NbV, thin film exposing the (100) face, film thickness ~8 Å; LDA (remark: doubtful); calculated bandgap: 0.00 eV
BaZrAl₄SiGe₃ (space group Pm, no. 6); RPBE; calculated bandgap: 0.00 eV
Pb₄TeSSe₂ (space group P4mm, no. 99), (110) surface plane, 6.1 Å thick layer; r²SCAN; calculated bandgap: 1.35 eV
hieratite (KSF), (110) surface plane, 11.5 Å thick layer; PBE+D3(BJ); calculated bandgap: 6.89 eV; vs observed: bulk K2SiF6 (Fm-3m): optical gap 9.6 eV (powder, 7.3 K, exciton peak in synchrotron VUV luminescence excitation spectrum)
HfSSe (space group P6₃mc, no. 186), 2D slab, 2 monolayers; vdW-DF-cx; calculated bandgap: 0.58 eV
MgZn₂Te₃ (space group Imm2, no. 44), (100) surface plane, 4.4 Å thick layer; HSE06@PBE; calculated bandgap: 3.38 eV
cubic lanthanum oxide fluoride (space group F4̄3m, no. 216), (110) surface plane, 10.2 Å thick layer; PBEsol; calculated bandgap: 3.72 eV
cubic cadmium difluoride, (111) surface plane, 12.7 Å thick layer; HSE06@PBE; calculated bandgap: 5.05 eV; vs observed: bulk CdF2 (Fm-3m): band gap 8.0 eV (approximate value)
copper(II) sulphide (CuS), 2D slab; PBE; calculated bandgap: 0.00 eV
rutile tin(IV) oxide (space group P4₂/mnm, no. 136); HSE06@PBE; calculated bandgap: 2.75 eV; vs observed: band gap 3.5 eV (rutile)
In2AlBO6 (space group R32); PBEsol; calculated bandgap: 2.01 eV
diantimony triselenide (Sb₂Se₃) (space group Pnma, no. 62), 2D slab, 3 monolayers; LDA; calculated bandgap: 0.70 eV; vs observed: bulk Sb2Se3 (Pnma): band gap 1.2 eV (300 K)
ZnSnSb2, (110) film, about 9 Å thick; HSE06@PBE; calculated bandgap: 0.46 eV
trigonal iron thiogallate, 2D slab, 2 monolayers; rev-vdW-DF2; calculated bandgap: 0.00 eV
TiWSn₄ (space group Fdd2, no. 43); WC; calculated bandgap: 0.00 eV
In3AlGa2N6 (space group P31m), (10-10) surface, 15.2 Å film; PBE; calculated bandgap: 0.69 eV